Computed values

With r²SCAN, we obtain for hexagonal VMo2P3 [P63/mmc, hexagonal] a net magnetic moment of 0.00 μB per atom.
With HSE06, we obtain for monoclinic Be2Al2O5 [C2/m, monoclinic] a computed band gap of 7.99 eV.
With r2SCAN+U, we obtain for monoclinic Pr4Co2O9 [P2, monoclinic] a formation energy of -2.79 eV per atom.
Calculations on rhombohedral Ho3ScS6 [R3, rhombohedral] with r2SCAN+rVV10 yield a volume of 23.7 Å³ per atom.
Calculations on KNa2TlBr4 [Imma] with r²SCAN yield a density of 3.93 g/cm³, an energy above competing phases of 39 meV/atom and a cohesive energy of 2.91 eV/atom.
With HSE06, we obtain for rhombohedral Sr3Er2O6 [R-3c, rhombohedral] a density of 6.68 g/cm³ and an energy above competing phases of 102 meV/atom.
Calculations on Pt5TlAs [P4/mmm] with r²SCAN yield a formation energy of -0.18 eV per atom.
Calculations on WO3 [P4/nmm] with r²SCAN yield a net magnetic moment of 0.00 μB per atom.
With HSE06 with spin-orbit coupling, we obtain for hexagonal Rb3Sb [P63/mmc] an excess of the least direct gap over the band gap by HSE06 with spin-orbit coupling of 0.06 eV and a narrowing of HSE06's band gap by spin-orbit coupling of 0.05 eV.
Measurements on NiSi (Pnma) find a formation enthalpy of -20.6 kcal/mol (298 K). With PBE, we obtain for B2 nickel monosilicide [Pm-3m, cubic] a formation energy of -0.28 eV per atom.
With r2SCAN+U, we obtain for monoclinic TlCrF3 [P21/c, monoclinic] a net magnetic moment of 0.00 μB per atom.
With r2SCAN+rVV10, we obtain for rhombohedral AgAlSiO4 [R-3m, rhombohedral] a volume of 13.5 Å³ per atom.
With r2SCAN+rVV10, we obtain for hexagonal LiCa2AuP2 [P-6m2, hexagonal] a formation energy of -1.08 eV per atom.
With r²SCAN, we obtain for PdGeTeO6 [C2] a density of 6.36 g/cm³, an energy above competing phases of 80 meV/atom and a cohesive energy of 4.10 eV/atom.
Calculations on triclinic Cs8Co2Se6I3 [P1, triclinic] with r2SCAN+rVV10 yield a formation energy of -1.19 eV per atom.
In experiments on KReO4 (I41/a), the volume is 16.92 Å³/atom (diffraction). Calculations on tetragonal potassium perrhenate [I41/a, tetragonal] with r²SCAN yield a volume of 16.9 Å³ per atom.
Calculations on orthorhombic Cu(AsF6)F [Imma, orthorhombic] with r²SCAN yield a mean binding energy of Li in the voids of 3.67 eV per atom, a swelling on filling with Li of 6.0 %, a mean voltage on filling with Li of 3.67 V, an energy above rivals once filled with Li of 57 meV per atom and a mean voltage of filling it with Li of 3.67 V.
With r2SCAN+U, we obtain for orthorhombic indium vanadate [Cmcm, orthorhombic] a formation energy of -2.21 eV per atom.
In the lab, Na3BiO4 (P2/c) shows a formation enthalpy of -288 kcal/mol (298 K). Calculations on Na3BiO4 [C2/m] with r²SCAN yield a formation energy of -1.51 eV per atom.
Calculations on monoclinic Hg3Cd6S8 [C2, monoclinic] with r2SCAN+rVV10 yield a volume of 25.2 Å³ per atom.
With r²SCAN, we obtain for orthorhombic OsNCl4 [Cmc21, orthorhombic] a spin polarisation of a current along its best direction of 0.0 %, a largest altermagnetic splitting of 0.00 eV, a mean altermagnetic splitting of 0.000 eV and a lead of the best altermagnetic order over the best other of -4.2 meV per magnetic atom.
Calculations on rhombohedral LiEuF3 [R-3c, rhombohedral] with r2SCAN+rVV10 yield a formation energy of -3.75 eV per atom.
With DD-r2SCANH with spin-orbit coupling, we obtain for Cs2LiYBr6 [Fm-3m] an excess of the least direct gap over the band gap by DD-r2SCANH of 0.00 eV.
Calculations on Cs5Au3Sn2 [P-4] with HSE06 yield a computed least direct gap of 0.86 eV.